Calculated properties

Q: What does vdW-DF2 give for F (R-3m) (pressure: 2 GPa)?
A: The cell volume per atom is 12.4 Å³ per atom.

Task: estimate the DFT (PBEsol) result for Zr6C (P-31m).
Answer: cell volume per atom 20.4 Å³ per atom

Task: estimate the r2SCAN meta-GGA result for Mg2In3MnS8 (R-3m).
Answer: cell volume per atom 21.7 Å³ per atom

Task: estimate the MACE-MPA-0 (machine-learned potential) result for rutile TiO2 (P42/mnm).
Answer: cell volume per atom 10.7 Å³ per atom
Experimentally, TiO2 (P42/mnm) has a volume of 10.41 Å³/atom (diffraction).

Task: estimate the DFT (PBEsol) result for Ir7RhNi2 (P3m1).
Answer: cell volume per atom 13.4 Å³ per atom

Q: What does SevenNet-l3i5 (machine-learned potential) give for Nb2VC (P63/mmc)?
A: The cell volume per atom is 14.4 Å³ per atom.

Task: estimate the r2SCAN meta-GGA result for Co4AgSn5 (P4/mmm) (remark: doubtful).
Answer: cell volume per atom 16.9 Å³ per atom

Task: estimate the DFT (PBEsol) result for ordered Sn0.5Ge0.5Pb2 (P-3m1).
Answer: cell volume per atom 36.7 Å³ per atom

Task: estimate the r2SCAN meta-GGA result for Hg4SnSe2Te3 (Imm2).
Answer: cell volume per atom 27.1 Å³ per atom

Task: estimate the DFT (PBEsol) result for Sn4CSi3 (Amm2) (-1% biaxial strain in the (001) plane).
Answer: cell volume per atom 23.8 Å³ per atom

Task: estimate the r2SCAN meta-GGA result for Hf3Zr2TiPd6 (Cmm2).
Answer: cell volume per atom 17.9 Å³ per atom

Task: estimate the PET-OMat-S (machine-learned potential) result for NbAgCu4 (F-43m).
Answer: cell volume per atom 13.6 Å³ per atom

Q: What does DFT (PBEsol) give for Pt3Co3Ni4 (P3m1)?
A: The cell volume per atom is 12.2 Å³ per atom.

Q: What does DFT (PBEsol) give for Ti2VTe4 (P-1) (under biaxial strain of +1.6% in the (001) plane)?
A: The cell volume per atom is 23.0 Å³ per atom.

Task: estimate the HSE06+D3 result for ordered In0.25Al0.75S (P63mc) (under biaxial strain of +2% in the (0001) plane).
Answer: cell volume per atom 23.9 Å³ per atom

Q: What does DFT (PBEsol) give for Mg2Si (Pnma) (-0.8% uniaxial strain along [001])?
A: The cell volume per atom is 19.3 Å³ per atom.
Measurements on unstrained Mg2Si (Fm-3m) find a volume of 21.34 Å³/atom (diffraction).

Q: What does MACE-MPA-0 (machine-learned potential) give for In2GaPAs2 (Imm2)?
A: The cell volume per atom is 26.5 Å³ per atom.

Task: estimate the r2SCAN meta-GGA result for LiTcO4 (Cmcm).
Answer: cell volume per atom 12.8 Å³ per atom

Q: What does OFR2 give for TiAl7 (Fm-3m) (under biaxial strain of +2% in the (001) plane)?
A: The cell volume per atom is 16.1 Å³ per atom.

Task: estimate the r2SCAN meta-GGA result for Mg2CuScS4 (Amm2).
Answer: cell volume per atom 21.9 Å³ per atom

Q: What does DFT (PBEsol) give for InAl5Sb6 (Pm) (under biaxial strain of -0.5% in the (001) plane)?
A: The cell volume per atom is 29.9 Å³ per atom.

Task: estimate the DFT (PBEsol) result for Cd6Cu (R-3).
Answer: cell volume per atom 19.5 Å³ per atom

Q: What does r²SCAN+D3(BJ)-ATM give for SC16 GaAs (under biaxial strain of +1.6% in the (001) plane)?
A: The cell volume per atom is 21.3 Å³ per atom.
Measurements on unstrained GaAs (F-43m) find a volume of 22.59 Å³/atom (diffraction).

Q: What does HSE06 hybrid DFT give for AgCuInGaSe4 (I-4) (under biaxial strain of +3% in the (100) plane)?
A: The cell volume per atom is 25.5 Å³ per atom.

Task: estimate the HSE06+D3 result for C3H9ClSn (P21/m) (pressure: 1 GPa).
Answer: cell volume per atom 10.9 Å³ per atom

Q: What does r2SCAN meta-GGA give for D022 ZrAl3 (I4/mmm)?
A: The cell volume per atom is 17.4 Å³ per atom.

Q: What does optB88-vdW give for K2CdZnF6 (Fm-3m)?
A: The cell volume per atom is 15.4 Å³ per atom.

Q: What does CHGNet 0.3.0 (machine-learned potential) give for B2 NiMn?
A: The cell volume per atom is 12.4 Å³ per atom.
In the lab, it shows a volume of 13.23 Å³/atom (diffraction).

Q: What does DFT (PBEsol) give for Nb2MoO8 (Cmm2) (under biaxial strain of +2% in the (001) plane)?
A: The cell volume per atom is 14.3 Å³ per atom.

Q: What does MACE-MPA-0 (machine-learned potential) give for Ag2HgPbS2Te2 (C2) (uniaxially strained by +2% along [010])?
A: The cell volume per atom is 30.7 Å³ per atom.

Q: What does PET-OMat-S (machine-learned potential) give for ScAl6BN8 (P3m1)?
A: The cell volume per atom is 10.6 Å³ per atom.

Q: What does DFT (PBEsol) give for BaAg2Sn3 (P6/mmm)?
A: The cell volume per atom is 26.1 Å³ per atom.